Computed values

According to r2SCAN, hexagonal MoTa7N8 (P-6m2, #187) has an energy of formation of -1.23 eV/atom.
At the r2SCAN level, GeSi9 (I-4) shows an energy of formation of 0.00 eV/atom.
According to r2SCAN, cubic AuMgLi (F-43m, #216) has an energy of formation of -0.38 eV/atom.
At the r²SCAN+U+rVV10 level, orthorhombic CoNi2NaO4 (Cmmm, #65) shows an energy of formation of -1.38 eV/atom.
At the r2SCAN level, L12 Ir3Ti (Pm-3m, #221) shows an energy of formation of -0.78 eV/atom.
According to r²SCAN+rVV10, orthorhombic LaBa3Sb2 (Immm, #71) has an energy of formation of -1.05 eV/atom.
According to r²SCAN+U, triclinic W7MnO24 (P-1, #2) has an energy of formation of -2.01 eV/atom.
Measurements on Ni3Hf (P63/mmc) find a formation enthalpy of -200 kJ/mol. At the r2SCAN level, tetragonal Ni3Hf (I4/mmm, #139) shows an energy of formation of -0.44 eV/atom.
In the lab, CaSiO3 (P-1) shows a formation enthalpy of -1635 kJ/mol (298 K, Kubaschewski's thermochemical tables). According to r2SCAN, cubic calcium metasilicate perovskite (Pm-3m, #221) has an energy of formation of -3.08 eV/atom.
At the r2SCAN level, trigonal In3LaK2B4SbN4 (P3m1, #156) shows an energy of formation of -0.93 eV/atom.
According to r²SCAN+rVV10, cubic TiAl6Cu10Te16 (I-43m, #217) has an energy of formation of -0.38 eV/atom.
According to r2SCAN, tetragonal LaSr3H9 (P4/mmm, #123) has an energy of formation of -0.63 eV/atom.
At the r²SCAN+U level, LiVO3 (P-1) shows an energy of formation of -2.42 eV/atom.
At the r2SCAN level, monoclinic Ni7BeSe15S (Cm, #8) shows an energy of formation of -0.32 eV/atom.
According to r2SCAN, orthorhombic TiThN2 (Pnma, #62) has an energy of formation of -1.78 eV/atom.
At the r²SCAN+rVV10 level, trigonal Li2CsSb (P-3m1, #164) shows an energy of formation of -0.63 eV/atom.